DFT results

formula	symmetry	case	theory	remark	result	expt.
tetragonal Zr4NiGa	P4/mcc, tetragonal	at 3 GPa	PET-OMat-S (machine-learned potential)	-	mean atomic volume 19 Å³ per atom	-
tetragonal NbRu5CoAl5	I-4m2, tetragonal	-	r2SCAN	-	mean density of states in a window of roughly ±0.4 eV centred on EF 0.531 states/eV per atom	-
tetragonal Zr6In2N	P4/mmm, tetragonal	+0.5% uniaxial strain along [110]	r2SCAN	-	mean atomic volume 20 Å³ per atom	-
trigonal In4NPBi2	P3m1, trigonal	-	PET-MAD-S 1.6 (machine-learned potential)	-	elastic modulus C11 37.06 GPa; elastic modulus C12 27.15 GPa; elastic modulus C13 15.08 GPa; elastic modulus C33 54.80 GPa; elastic modulus C44 -3.83 GPa	-
Tl2ZnF4	I4/mmm	-1% biaxial strain in the (001) plane	HSE06	-	cell parameter a 4.108 Å; lattice parameter c 14.41 Å; crystallographic density Dx 7.511 g/cm^3; nearest-neighbor distance averaged over all atoms 2.285 Å; shortest Tl–X distance (X in the first shell) 2.907 Å; largest Tl–ligand distance in the first coordination shell 3.059 Å	unstrained Tl2ZnF4 (K2NiF4 type, I4/mmm): a = 4.105, c = 14.1 Å
ZrAu4	I4/m	-1% biaxial strain in the (001) plane	MACE-MPA-0 (machine-learned potential)	-	strain energy per atom 1.249 meV atom⁻¹; mean in-plane normal stress in the tension-positive convention -1.109 GPa	-
tetragonal Ni6SiGe	P4/mmm, tetragonal	-	HSE06	-	calculated E_gap 0.0 eV	-
rhombohedral Fe6C3N2	R-3m, rhombohedral	at 4 GPa	r2SCAN	-	volume strain εV -1.637 %	-
monoclinic Pb6CdSnSe8	P2/m, monoclinic	-0.5% uniaxial strain along [100]	BEEF-vdW	-	strain energy per atom 0.127 meV atom⁻¹; σ (uniaxial, tension positive) -0.248 GPa	-
Ni7Al	I4/mmm	-	EAM (force field)	without LO-TO splitting	ω_max(Γ) 338 cm⁻¹	-
rhombohedral barium chromate(V)	R-3m, rhombohedral	-	LDA	-	calculated E_gap 0.0 eV	-
monoclinic Au3AgSn3	Cm, monoclinic	-	PBEsol	-	crystallographic density Dx 11.63 g/cm^3; nearest-neighbor distance averaged over all atoms 2.773 Å; cell parameter a 13.15 Å; cell length b 4.307 Å; lattice parameter c 5.589 Å; angle between the a and c axes of the conventional cell 107.9 degrees	-
Ag2SiO3	P212121	+1.6% uniaxial strain along [010]	PBEsol	-	mean atomic volume 13 Å³ per atom	unstrained Ag2SiO3 (P212121): volume = 13.35 Å³/atom (diffraction)
monoclinic CoCuO3	C2/m, monoclinic	-	CHGNet 0.3.0 (machine-learned potential)	without LO-TO splitting	ω_max(Γ) 500 cm⁻¹	-
Cd2HfTiO6	R3	-	PBEsol	doubtful	hole conductivity effective mass (directional harmonic mean) 1.337 m_e	-
tetragonal Cs2Ca2PAs	P4mm, tetragonal	-	DD-RSH-CAM	-	calculated E_gap 2.6 eV	-
tetragonal MoRh	P4/mmm, tetragonal	-2.4% biaxial strain in the (001) plane	OFR2	-	mean density of states in a window of roughly ±0.2 eV centred on EF 0.553 states/eV per atom; Fermi velocity averaged over the Fermi surface 7.185 10⁵ m/s; strain energy per atom 27.88 meV atom⁻¹; mean in-plane normal stress in the tension-positive convention -13.12 GPa	-
21R-SiC	R3m	-3% uniaxial strain along [1-100]	PBEsol	-	cell parameter a 3.018 Å; lattice parameter c 53.01 Å; crystallographic density Dx 3.283 g/cm^3; nearest-neighbor distance averaged over all atoms 1.859 Å; shortest Si–X distance (X in the first shell) 1.858 Å; largest Si–ligand distance in the first coordination shell 1.891 Å	unstrained SiC (21R, R3m): a = 3.08, c = 52.89 Å; unstrained SiC (phase not stated): density = 3.21 g/cm³ (platelets)
trigonal Ti2W7	P-3m1, trigonal	-	LDA	-	mean density of states in a window of roughly ±0.2 eV centred on EF 0.727 states/eV per atom	-
gamma-Cu3Sn	-	-	LDA	-	mean density of states in a window of roughly ±0.2 eV centred on EF 0.201 states/eV per atom; Fermi velocity averaged over the Fermi surface 12.93 10⁵ m/s	-
monoclinic Mo3WO12	Cm, monoclinic	+3% biaxial strain in the (001) plane	SOGGA11	doubtful	hole conductivity effective mass (directional harmonic mean) 2.620 m_e	-
Ba3ZrTi2O9	Amm2	at 3 GPa	r²SCAN+rVV10	doubtful	hole conductivity effective mass (directional harmonic mean) 1.393 m_e	-
LaRuZn4	F-43m	-	PET-OMAD-S (machine-learned potential)	-	K0 108 GPa	-
monoclinic SnZrSe2Te2	C2/m, monoclinic	-	r²SCAN+D3(BJ)	doubtful: it relaxed to a cell whose proportions differ from the given one's by over 8%	wavenumber of the lowest-lying optical phonon at the Brillouin zone centre (negative if imaginary) 29.30 cm⁻¹	-